With HSE06, we obtain for AgNi3Al4 (space group Cmmm) a computed E_gap of 0.00 eV.
Calculations on AgAlSe2 (silver aluminum selenide) (space group P-4m2) with r²SCAN yield an energy difference ΔE with respect to the I-42d phase of 36.89 meV/atom.
With HSE06, we obtain for ordered Cs2Te0.5Se0.5 (space group P4/mmm) an average volume per atom of 55.0 Å^3/atom.
Calculations on Zr2Nb2AlGa intermetallic (space group Cmcm) with r2SCAN+SOC (remark: doubtful: the cell and its end members may not have kept one structure) yield a formation energy referenced to the I4/mmm phases of ZrNbGa and ZrNbAl of 1.857 meV/atom.
Calculations on Pd3PtGe (palladium platinum germanide) (space group Pm) with MACE-MPA-0 (machine-learned potential) yield an average volume per atom of 16.3 Å^3/atom.
Calculations on Cs2SiAsP (space group Ima2) with HSE06 yield a polycrystalline P-wave velocity of 2.721 km s⁻¹, an isotropic aggregate VS of 1.527 km s⁻¹ and a Debye temperature (elastic) of 154.5 K.
With PBEsol, we obtain for Fr6H2BrCl3 (space group Cm) (+1.5% (100) biaxial strain) an average volume per atom of 41.5 Å^3/atom.
Calculations on Mo3Al intermetallic (space group Cmcm) with SevenNet-l3i5 (machine-learned potential) yield a lowest q = 0 optical phonon frequency ν_opt (minus sign if imaginary) of 95.97 1/cm.
With HSE06, we obtain for Sn2Cd2SSe3 (space group P3m1) an average volume per atom of 31.9 Å^3/atom.
Calculations on Pd2Ti2GeSi (space group R3m) (+2.4% (0001) biaxial strain) with PBEsol (remark: doubtful) yield a static dielectric constant of 27.2.
Calculations on Cs2CoCl4F2 (space group I4/mmm) with HSE06 (remark: doubtful: the cell isn't fully relaxed) yield an average volume per atom of 27.9 Å^3/atom.
Calculations on CaHfSi2O7 (space group C2) with PBEsol (remark: doubtful) yield a hole eff. mass (directional harmonic avg.) of 2.461 m_0.
Calculations on Sr2Ge4Te5S (space group C2/m) with optB88-vdW yield a hole eff. mass (directional harmonic avg.) of 0.186 m_0.
Calculations on Si3C (space group R3m) (at 2.5 GPa) with HSE06 yield a computed E_gap of 0.00 eV.
Calculations on AlGa6AsSb6 (space group Imm2) (under uniaxial strain of +1% in the [100] direction) with PET-OMAD-S (machine-learned potential) yield an energy relative to the unstrained structure of 0.660 meV/atom and a uniaxial normal stress (compression negative) of 0.740 GPa.
Calculations on CsIS2O (space group Cm) with r²SCAN yield a ρ_calc of 3.734 g cm⁻³, a mean NN distance of 2.386 Å, an avg. NN distance (O) of 1.821 Å and an avg. NN distance (S) of 2.308 Å.
With RS-DDH+SOC, we obtain for K4GaI5 (potassium gallium iodide) (space group I4) (constrained to the Rb4GaI5 lattice) a computed minimum vertical band gap of 5.287 eV.
Calculations on 15R-silicon carbide (under uniaxial strain of +1.6% in the [11-20] direction) with PBEsol yield an average volume per atom of 10.4 Å^3/atom. As measured, unstrained SiC (P3m1) has a volume of 10.33 Å³/atom (diffraction).
With vdW-DF3-opt1, we obtain for In5N4 (indium nitride) (space group R-3m) (constrained to the Sc5N4 lattice) an electronic density of states near the Fermi level (within about 0.2 eV) of 0.068 states/eV per atom.
Calculations on K2SnSTe2 (space group P3m1) with HSE06 yield an average volume per atom of 32.7 Å^3/atom.
With HSE06, we obtain for Zn3N2 (zinc nitride) (space group C2/m) (remark: without LO-TO splitting) a highest-frequency Γ mode without LO–TO splitting of 614 1/cm.
Calculations on InGaSbAs (space group P4/nmm) with LDA (remark: doubtful) yield an electronic density of states near the Fermi level (within about 0.2 eV) of 0.355 states/eV per atom.
Calculations on Ni2AgGe (nickel silver germanide) (space group P4/mmm) with N12 (remark: doubtful: it relaxed to a cell whose proportions differ from the given one's by over 8%) yield an average volume per atom of 12.8 Å^3/atom.
Calculations on SiO2 (silica) (space group Ima2) with r²SCAN yield an average volume per atom of 17.9 Å^3/atom. Experimentally, SiO2 (P3221) has a volume of 12.54 Å³/atom (diffraction).